According to PBE+D3, In3GaSb4 [P-43m] has a formation energy per atom of -0.14 eV/atom.
At the PBE+D3(BJ) level, a sheet of GeS (+0.75% biaxial strain in its plane) shows an elastic strain energy of 0.941 meV per atom and an average in-plane stress (tensile positive) of 0.516 N/m.
At the PBE+D3(BJ) level, WSn2ReS8 [P3m1, trigonal] shows a formation energy per atom of -0.39 eV/atom.
At the DFT-PBEsol level, wurtzite CdS [P63mc] (+1.2% biaxial strain in the (11-20) plane) shows a harmonic average of the effective mass of holes over crystal directions of 0.319 m_0, an elastic strain energy of 1.562 meV per atom and a direction-averaged in-plane stress σ_ip (positive for tension) of 0.995 GPa. In the lab, unstrained CdS (P63mc) shows a hole mass of 0.8 m_e (density-of-states).
According to Tersoff (force field), ordered Ge0.625Si0.375 [P3m1, trigonal] (uniaxial [0001] strain of -3.6%, laterally clamped) has an elastic strain energy of 15.80 meV per atom and a σ (uniaxial, tension positive) of -6.652 GPa.
According to PET-OMat-S (machine-learned potential), cobalt chromite (CoCr2O4) [F-43m, cubic] (-2.25% (111) biaxial strain) has an elastic strain energy of 11.01 meV per atom and a direction-averaged in-plane stress σ_ip (positive for tension) of -7.177 GPa.
According to DFT-PBEsol, YCrAsS [P4/nmm, tetragonal] has a density of 5.197 g/cm^3, an average nearest-neighbour interatomic distance of 2.551 Å, a lattice parameter a of 4.441 Å, a unit-cell edge length c of 8.033 Å and a ⟨d_NN⟩ (Y site, 4-fold coordination) of 2.645 Å.
According to rSCAN, ordered PbS0.8Se0.2 [I4/mmm, tetragonal] has a V/N of 27.0 A^3/atom.
According to DFT (LDA), Nb8C5N [Cmmm, orthorhombic] (-1% (010) biaxial strain) has a lattice parameter a of 6.140 Å, a cell length b of 8.826 Å, a unit-cell edge length c of 6.145 Å, a density of 8.152 g/cm^3, an average nearest-neighbour interatomic distance of 2.132 Å and a shortest N–X distance (X in the first shell) of 2.098 Å.
At the PBE+D3(BJ) level, Nb2Mo2Se7Te [Pm] shows a ⟨d_NN⟩ (Nb site, 6-fold coordination) of 2.633 Å.
According to DFT (LDA), nitratine (NaNO3) [R-3c] (at 4 GPa) has a lowest q = 0 optical phonon frequency ν_opt (minus sign if imaginary) of -41.53 1/cm.
At the DFT-PBE level, CsCl-type CsBr [Pm-3m] (on the lattice of CsCl) (remark: without LO-TO splitting) shows an ω_max(Γ) of 81 1/cm. Experimentally, unstrained CsBr (Pm-3m) has a highest zone-centre phonon of 76.39 cm⁻¹ (measured phonon dispersion).
According to DFT-PBE, PbSi4C4Sn [Imm2, orthorhombic] has a density of 5.670 g/cm^3, an average nearest-neighbour interatomic distance of 2.044 Å, a lattice parameter a of 3.163 Å, a cell length b of 18.68 Å, a unit-cell edge length c of 4.820 Å and a ⟨d_NN⟩ (Pb site, 2-fold coordination) of 2.744 Å.
According to PET-OMat-S (machine-learned potential), CdInGaSe4 [I-4, tetragonal] (-4.5% (110) biaxial strain) has a V/N of 26.7 A^3/atom.
According to DFT-PBE, NbRu2Co [P4/mmm, tetragonal] has a lowest q = 0 optical phonon frequency ν_opt (minus sign if imaginary) of 133.7 1/cm.
At the DFT-PBE level, InGaNAs [I212121] (remark: without LO-TO splitting) shows an ω_max(Γ) of 482 1/cm.
At the DFT-PBEsol level, Zr4CN3 [R-3m, rhombohedral] shows a lattice parameter a of 3.242 Å, a unit-cell edge length c of 31.72 Å, a density of 7.226 g/cm^3, an average nearest-neighbour interatomic distance of 2.283 Å, a shortest C–X distance (X in the first shell) of 2.290 Å and a longest C bond length in the first coordination shell of 2.290 Å.
At the DFT-PBEsol level, KBaZrNbO6 [F-43m, cubic] (+1.6% (001) biaxial strain, out-of-plane dimension fixed) shows a m_e* of 0.49 m_0.
At the PET-OMat-S (machine-learned potential) level, NiSnNb2O8 [C2/m] shows a bulk modulus B of 72 GPa.
According to optB88-vdW, InGa3Al2N6 [Cm, monoclinic] (-1% (001) biaxial strain) has a calculated lowest direct bandgap of 1.716 eV.
At the DFT (LDA) level, ordered Ga2S1.5Te1.5 [Immm, orthorhombic] (at 2 GPa) shows an average DOS within approximately ±0.2 eV of the Fermi level of 0.380 states/eV per atom.
At the DFT-PBEsol level, zirconium germanate (ZrGeO4) [R-3m, rhombohedral] shows a m_e* of 0.47 m_0.
According to DFT-r2SCAN, lanthanum monosilicide (LaSi) [Cmcm, orthorhombic] (constrained to the YbSi lattice) has an average nearest-neighbour interatomic distance of 2.693 Å and a ⟨d_NN⟩ (La site, 7-fold coordination) of 3.038 Å.
According to DFT (LDA), ordered In1.5Ga0.5O3 [R3, rhombohedral] has a calculated bandgap energy of 1.59 eV.